MgSnSiO₅ (Amm2), +0.8% uniaxial deformation along [001] by PET-MAD-S 1.6 (machine-learned potential) → E_strained − E_unstrained 0.459 meV/atom, uniaxial stress (+ tensile, − compressive) 1.683 GPa
GeSi3 (P3m1) by Tersoff (force field) (remark: without LO-TO splitting) → ω_max(Γ) 518 cm-1 [experiment: Si0.75Ge0.25 (diamond-type random alloy, Fd-3m): highest zone-centre phonon 502 cm⁻¹ (film, 300 K, Raman scattering)]
thallium lead iodide (TlPbI₃) (Pm3̄m) by PBEsol → average electron effective mass 0.16 m_e
CuAu-ordered Ga2AsP (P-4m2) by PBE (remark: doubtful) → static ε_r 15.3
InGaNAs (Pmm2) by PET-OMat-S (machine-learned potential) → V/N 19.5 Å³/atom
intermetallic Fe₆CoPt (P4/mmm), [110] axis strained by -3.6%, remaining dimensions unchanged by PBE → net spin moment 2.26 μB/atom
YSi₂NbO₈ (I4̄m2) by PBE → theoretical minimum direct band gap 2.707 eV
marcasite-type RuAs₂ (Pnnm), -0.75% uniaxial deformation along [010] by PBEsol → V/N 16.5 Å³/atom [experiment: unstrained RuAs2 (Pnnm): volume 16.61 Å³/atom (diffraction)]
Cu2SbCl (P3m1) by LDA → average DOS within approximately ±0.4 eV of the Fermi level 0.345 states/eV per atom
intermetallic YAu₂ (I4/mmm) by r2SCAN → wavenumber of the lowest-lying optical phonon at the Brillouin zone centre (negative if imaginary) 72.16 cm-1
ZnGeSe2 (P4mm), on the lattice of SnGeSe2 by rVV10 → theoretical band gap 0.00 eV
intermetallic PdNi (R3̄m), biaxially strained by -1% in the (0001) plane by LDA → average DOS within approximately ±0.2 eV of the Fermi level 1.638 states/eV per atom, average Fermi velocity 2.941 10⁵ m/s, spin polarization near E_F -69.05 %, max. atomic spin moment m_s 0.736 μB, E_strained − E_unstrained 3.327 meV/atom, avg. in-plane stress (+ = tension) -4.268 GPa